Calculated properties

* rubidium copper tin chloride (Rb3Cu2Sn2Cl13) (Pmm2): r2SCAN+rVV10 ΔHf -1.49 eV/atom
* intermetallic FeAu2Be (P4mm): GGA-PBE calculated bandgap energy 0.00 eV
* titanium osmium phosphide (TiOsP) (Ima2): r²SCAN volume per atom 13.8 Å^3/atom
* WP2 (Cmc21): r²SCAN bulk modulus 198 GPa; vs measured: bulk modulus = 234 GPa (equation-of-state fit to compression data)
* B2 AgBr: HSE calculated bandgap energy 1.31 eV; vs measured: AgBr (phase not stated): band gap = 2.71 eV (4.2 K, indirect, optical absorption)
* AgPS3 (C2/m): r2SCAN+D4 calculated min. direct gap 1.90 eV
* cesium osmium oxide (CsOsO4) (I41/a): r²SCAN density ρ 4.96 g/cc, energy above the lowest-energy combination of other phases -16 meV per atom, atomisation energy per atom 4.76 eV/atom
* PaTiAs (P4/nmm): r²SCAN calculated bandgap energy 0.00 eV
* CaGe2O5 (P-1), gap: G0W0, wavelength: 589, thickness: 500: r2SCAN with independent particles and G0W0's gap, where absorption reaches 1 per μm (remark: 0.44 eV above the gap) photon energy at α = 1 × 10⁴ cm⁻¹ 5.91 eV
* sodium manganese chloride (Na2MnCl6) (P21/c): r2SCAN+U density ρ 2.53 g/cc, energy above the lowest-energy combination of other phases -5 meV per atom
* potassium manganese vanadium chloride (K2MnVCl6) (P21/c): GGA-PBE total magnetic moment per atom 0.20 μ_B/atom
* KZnP (P63/mmc): evGW0 from PBE lowest direct quasiparticle bandgap at the evGW₀ level 1.96 eV